Simulation summary

1. MnCd₄S₅ [#160], -1% (0001) biaxial strain: LDA+U net spin moment 0.50 μ_B/atom
2. GaInTe₂ [#187]: GW (G0W0@PBE) (remark: doubtful: the step to a band edge, which was taken from another method's bands, may not hold here) calculated smallest direct gap 0.786 eV
3. alpha-gallium nitride: DFT-r2SCAN volume per atom 11.4 A^3/atom [observed: volume 11.52 Å³/atom (diffraction)]
4. In₂PSb [#160]: DFT-r2SCAN mean density of states in a window of roughly ±0.2 eV centred on E_F 0.032 states/eV per atom
5. MoNbN₂Br₂ [#187]: DFT (LDA) (remark: doubtful: it includes the strain energy of another functional's geometry) formation energy -0.29 eV atom⁻¹
6. Hf₂SnSiO₈ [#44]: DFT-PBEsol ρ_calc 7.828 g/cm³, mean NN distance 1.908 Å
7. 2H-silicon carbide [#186], +1.2% axial strain in the [11̄00] direction: DFT-PBEsol total energy per atom referenced to zero strain 2.163 meV per atom, longitudinal stress in uniaxial tension (+) or compression (−) 5.629 GPa
8. Zn₃Cd₃MgO₇ [#8], +1.6% axial strain in the [001] direction: PBE0@PBE calculated electronic band gap 2.41 eV
9. Ti₄LaPb₂LiO₁₂ [#139]: DFT (LDA) (remark: doubtful) electron band mass 0.61 mₑ
10. MgSiO3 [Pbcn]: DFT (LDA) unit cell dimension a 9.209 Å, b-axis length 8.620 Å, c lattice constant 5.281 Å, ρ_calc 3.181 g/cm³, mean NN distance 1.692 Å, shortest interatomic distance involving Mg 1.982 Å [observed: a = 9.25, b = 8.74, c = 5.32 Å (diffraction, on the paper's own axes), density 3.1 g/cm³ (protoenstatite, theoretical density)]
11. TaGe [#194]: PET-OMat-S (machine-learned potential) (remark: without LO-TO splitting) highest-frequency Γ mode without LO–TO splitting 285 cm-1
12. Ga₆Ni₆Dy [#191]: DFT-PBE unit cell dimension a 5.045 Å, c lattice constant 8.184 Å